Simulation summary

| Formula | Symmetry | Case | Functional | Remark | Result | lab value |
|---|---|---|---|---|---|---|
| Al | #63 | - | PET-OMAD-S (machine-learned potential) | - | energy relative to fcc 78.33 meV/atom | - |
| Y4PO4Cl | #12 | - | PBE | - | effective mass of electrons 0.46 m0 | - |
| Ge2ZrTiO6 | #160 | - | LAK | doubtful: it includes the strain energy of another functional's geometry | ΔE relative to Pmm2 -143.4 meV/atom | - |
| ScGaAl2N4 | #6 | - | HSE06 | - | calculated direct gap E_g,dir 4.673 eV | - |
| Mn6NiAlC2 | P4/mmm | - | r2SCAN | doubtful | volume 12.1 Å3/atom | - |
| WMo | #65 | biaxially strained by +4.5% in the (010) plane, cell otherwise fixed | LDA | - | lowest ω_opt(Γ) (< 0 if imaginary) 100.0 1/cm | - |
| Al3PAs2 | #156 | - | PBE | - | volume 22.6 Å3/atom | - |
| SrCd2As2 | P-3m1 | - | PBEsol | - | lattice parameter along the a axis 4.441 Å; c-axis lattice parameter 7.340 Å; D_calc 6.123 g/cm3; mean distance to the closest neighbouring atom 2.797 Å; shortest center-to-vertex distance in the Cd coordination polyhedron 2.709 Å; longest center-to-vertex distance in the Cd coordination polyhedron 2.815 Å | a = 4.46, c = 7.42 Å |